InNaS₂ in R-3m, no. 166 by PBEsol -> atomic volume 20.7 Å^3/atom [expt.: volume 20.76 Å³/atom (diffraction)]
Pb₄BaSe₅ in Immm, no. 71 by WC -> atomic volume 30.1 Å^3/atom
zinc-blende SiGe in F-43m, -1% uniaxial strain along [001] by r2SCAN -> atomic volume 21.2 Å^3/atom
Sn₂AuNi₃ in P6/mmm, no. 191, P6/mmm order with 67% unlike pairs by PBEsol -> atomic volume 16.4 Å^3/atom
Ta₄SiC₅ in R3m, no. 160 by rev-vdW-DF2 -> atomic volume 12.7 Å^3/atom
AlZnCo₂Rh₂Ti₂ in P-4m2, no. 115, P-4m2 order with 100% unlike pairs by r2SCAN -> atomic volume 13.0 Å^3/atom
C₅H₅FBrN in P2₁/m, no. 11 by r²SCAN+D4 -> atomic volume 12.2 Å^3/atom
In4PAsSb2 in I-42m by r2SCAN -> atomic volume 31.0 Å^3/atom